SnPbGe2 (#26), (001) in-plane biaxial strain of -1.6% by r2SCAN meta-GGA => average volume per atom 29.5 Å³ per atom
TaRh2 (#194) by DFT (PBEsol) => average volume per atom 14.9 Å³ per atom
Pb2OFI (Cmme) by MS1 => average volume per atom 24.4 Å³ per atom
SrMgPt2Sn (#119) by optB88-vdW => average volume per atom 22.6 Å³ per atom
Rh2Ni3 (#71), (100) in-plane biaxial strain of -0.5% by r2SCAN meta-GGA => average volume per atom 12.0 Å³ per atom
RbCsO (#216) by DFT-LDA => average volume per atom 25.6 Å³ per atom
Zn2MgO3 (#164) by r2SCAN meta-GGA => average volume per atom 9.6 Å³ per atom
HfNb4 (#12) by optB88-vdW => average volume per atom 18.7 Å³ per atom
tetragonal BaMoO4 by r2SCAN meta-GGA => average volume per atom 16.7 Å³ per atom; vs observed: volume 16.67 Å³/atom (298 K, diffraction)
Cu6ZnGa (#187) by SCAN+rVV10 => average volume per atom 11.7 Å³ per atom
Ge2BiGaSe5 (Cm) by HSE06 hybrid DFT => average volume per atom 28.3 Å³ per atom
Nb2WPt (#71) by r2SCAN meta-GGA => average volume per atom 16.8 Å³ per atom